First-principles data

compound & space group & theory & volume [Å³ per atom] & experimental value \\
\hline
AlInP₂ & Cm & DFT (PBE) & 23.4 & - \\
PAsO₄ & Pnma & SevenNet-0+D3(BJ) (machine-learned potential) & 13.0 & volume 12.71 Å³/atom (diffraction) \\
In₄Ag₂LiNaS₈ & C2 & DFT (PBEsol) & 24.1 & - \\
Ga₂Al₂MgCdO₈ & Imm2 & DFT (PBEsol) & 10.5 & - \\
Sn₃GeAsS₂Cl & Pm & rev-vdW-DF2 & 25.1 & - \\
CoRuSi₂ & P2₁ & DFT (PBEsol) & 11.9 & - \\
Zn₅CdS₄Se₂ & Cm & DFT (PBEsol) & 21.0 & - \\
MnP-type PdSi & - & SevenNet-l3i5 (machine-learned potential) & 15.1 & volume 14.51 Å³/atom (diffraction) \\